First-principles data

Q: What does r²SCAN give for tetragonal FeV4S4 (space group I4/m)?
A: The DOS within ~0.4 eV of EF is 0.612 states/eV per atom, the near-EF spin polarization is 5.64 % and the largest on-site spin moment is 2.329 μB.

Task: estimate the r²SCAN result for V(Ba)^0 in rhombohedral RuLaBa2O6 (space group R-3) (30 atoms per supercell) (remark: not the ground state).
Answer: average outward displacement of the defect's nearest neighbors 0.118 Å and largest host-atom relaxation distance 0.165 Å

Q: What does r²SCAN give for a hexagonal SnIn2Ni6Sb(11-20) slab (space group P-6m2) (6.2 Å slab)?
A: The E_vac − EF is 4.61 eV.

Q: What does HSE give for triclinic BiBaSe3 (space group P-1)?
A: The calculated max. energy gap near EF is 1.449 eV and the calculated gap between the highest occupied and lowest unoccupied levels is 1.449 eV.
Experiment gives BiBaSe3 (orthorhombic BiBaSe3 type, P212121) a band gap of 0.9 eV (powder, 300 K, diffuse reflectance).

Task: estimate the r²SCAN result for YSc2Ga3N6 (space group C2/m).
Answer: cell length a 5.463 Å, b-axis length 9.591 Å and lattice parameter c 5.299 Å

Task: estimate the DFT-LDA result for a cubic SnRuMnTi(1 1 0) slab (space group F-43m) (6.5 Å slab).
Answer: total magnetic moment per atom 0.56 Bohr magnetons per atom

Q: What does HSE give for a tetragonal Ni2Fe2Mn(1 1 0) slab (space group P4/mmm) (6.9 Å slab)?
A: The calculated band gap is 0.00 eV.

Task: estimate the HSE result for a tetragonal In2Ti4Hf2C(1 0 1) slab (space group I4/mmm) (9.8 Å slab) (remark: doubtful: it includes the strain energy of another functional's geometry).
Answer: surface energy 1.75 J m-2

Task: estimate the GGA-PBEsol result for monoclinic Al5Cu2AgCo2 (space group Cm).
Answer: Debye temperature from elastic constants 468.7 K

Q: What does N12 give for MnRh2Ga (space group Fm-3m)?
A: The total magnetic moment per atom is 1.02 Bohr magnetons per atom.

Task: estimate the r²SCAN result for Au(Pd) in tetragonal palladium(IV) fluoride (space group I4_1md) (on 1 of 8 sublattice sites).
Answer: total magnetic moment per cell 1 μB and largest on-site spin moment 0.391 μB

Q: What does HISS give for hexagonal GaIr3Y2 (space group P6_3/mmc)?
A: The calculated band gap is 0.00 eV.